1. ScMgNa7Ge4Se12 (P2, monoclinic): r²SCAN V/N 24.7 Å³ per atom
2. Cu2SrSi2 (I4/mmm, tetragonal): r²SCANh V/N 17.3 Å³ per atom [expt.: volume 17.64 Å³/atom (diffraction)]
3. Cd4S3Cl2 (I-4m2): r²SCAN+rVV10 V/N 25.7 Å³ per atom
4. BiPbKTeO6 (P2, monoclinic): r²SCAN V/N 15.0 Å³ per atom
5. alpha-SnSe (Pnma): r²SCAN+rVV10 V/N 27.2 Å³ per atom [expt.: SnSe (Fm-3m): volume 27.27 Å³/atom (diffraction)]
6. AlCsO2 (C2/c, monoclinic): r²SCAN V/N 20.5 Å³ per atom [expt.: AlCsO2 (Fd-3m): volume 16.60 Å³/atom (diffraction)]
7. LiHgSn2P2 (P-3m1): r²SCAN V/N 23.1 Å³ per atom
8. AgAsS (Pnma, orthorhombic): r²SCAN V/N 23.4 Å³ per atom